Calculated properties

LDA predicts that HfO2 (Pca21) has a volume of 10.6 Å³ per atom. Measurements on HfO2 (P21/c) find a volume of 11.53 Å³/atom (diffraction).

MACE-MPA-0 (machine-learned potential) gives tetragonal Hf2PdAg (P4/mmm) a shear modulus (Hill average) of 25.49 GPa, a Young's modulus (Hill average) of 71.59 GPa, an elastic constant C11 of 142.6 GPa, an elastic constant C12 of 104.3 GPa, an elastic constant C13 of 124.8 GPa and an elastic constant C33 of 142.8 GPa.

r2SCAN+rVV10 predicts that monoclinic Ba2SrPbPt2O6 (Cm) (remark: doubtful) has a mean electron mass of 0.41 electron masses.

r2SCAN gives orthorhombic zinc germanate (Zn2GeO4) (Imma) a volume of 10.5 Å³ per atom. Experiment gives Zn2GeO4 (R-3) a volume of 13.41 Å³/atom (diffraction).

PBEsol predicts that cubic AgTeF6 (Fm-3m) ((111) in-plane biaxial strain of +2.4%) has a volume of 19.8 Å³ per atom.

PET-OMat-S (machine-learned potential) gives monoclinic NiPt2Au9 (C2/m) ((001) in-plane biaxial strain of +3%) a lowest optical phonon at the zone centre (negative if imaginary) of 43.00 cm⁻¹.

HSE06 predicts that Zr2PdAl3 (R-3m) has an elastic constant C33 of 263.0 GPa, an elastic constant C44 of 76.29 GPa, a Poisson's ratio (Hill average) of 0.240, a longitudinal speed of sound in a polycrystal of 6.457 km/s, a transverse speed of sound in a polycrystal of 3.775 km/s and an elastic Debye temperature of 481.9 K.

PBEsol+SOC gives IrCu (R-3m) a calculated band gap of 0.00 eV.

HISS gives NiPd3In2 (P-3m1) (on the lattice of NiCu3In2) a density of states within about 0.2 eV of the Fermi level of 0.279 states/eV per atom.

r2SCAN gives orthorhombic Pt3Pd (Cmmm) a volume of 15.2 Å³ per atom.

OFR2 gives D022 tantalum trialuminide (applied [100]–[001] shear of +1.5%) a density of states within about 0.2 eV of the Fermi level of 0.160 states/eV per atom, a mean Fermi velocity of 3.229 10⁵ m/s, an energy relative to the unstrained cell of 1.227 meV/atom and a shear stress of 1.703 GPa.

r2SCAN gives AgCu2AsS4 (I-42m) a mean electron mass of 0.11 electron masses.

r2SCAN predicts that tetragonal Ta4NiCo (I422) (+1.5% uniaxial deformation along [001]) has a volume of 15.5 Å³ per atom.

HISS predicts that Co4NiPtGa6 (I4/mmm) (at 15 GPa) has a calculated band gap of 0.00 eV.

PBEsol gives tetragonal LiMnBr4 (I-4) an energy of formation of -1.00 eV per atom.

PBEsol gives Zr6Zn2P (P-62m) a density of states within about 0.2 eV of the Fermi level of 1.261 states/eV per atom, a shear modulus (Hill average) of 42.44 GPa, a Young's modulus (Hill average) of 113.8 GPa, an elastic constant C11 of 174.9 GPa, an elastic constant C12 of 87.85 GPa and an elastic constant C13 of 92.06 GPa.

HSE06 predicts that trigonal ordered Sc0.5In0.25Al0.25N (P3m1) has a calculated band gap of 2.77 eV.

PBEsol predicts that monoclinic ordered AuTe0.5S1.5 (Cc) has a density of 7.509 g/cm³, a mean distance to the nearest neighbour of 2.322 Å, a lattice constant a of 6.810 Å, a lattice constant b of 11.32 Å, a lattice constant c of 7.842 Å and a β of the conventional cell of 115.3 °.

HSE06 gives tetragonal SrMgZnGa2 (I-4m2) ((110) in-plane biaxial strain of +0.75%) (remark: without LO-TO splitting) a top optical phonon of 235 cm⁻¹.

PBEsol predicts that monoclinic TaRh (P2/m) has a density of states within about 0.2 eV of the Fermi level of 0.948 states/eV per atom, a shear modulus (Hill average) of 48.27 GPa, a Young's modulus (Hill average) of 136.3 GPa, a Drude plasma energy (mean over directions) of 5.361 eV, a resistivity times mean free path, ρλ (mean over directions) of 7.523 10⁻¹⁶ Ω m² and an energy relative to the P4/mmm structure of 23.20 meV/atom.

HSE06 gives tetragonal ordered Rb0.5Li0.5Cl (P4/nmm) (remark: without LO-TO splitting) a top optical phonon of 385 cm⁻¹.

PBEsol gives α-silver gallium oxide (remark: without LO-TO splitting) a top optical phonon of 653 cm⁻¹. Experiment gives it a highest zone-centre phonon of 674 cm⁻¹ (3-layer polytype, powder, Raman).

LDA gives rhombohedral SnSb2Te4 (R-3m) a volume of 31.1 Å³ per atom. Experiment gives it a volume of 31.94 Å³/atom (diffraction).

MACE-MPA-0 (machine-learned potential) predicts that tetragonal Hf2TaAl (P4/mmm) has a volume of 19.1 Å³ per atom.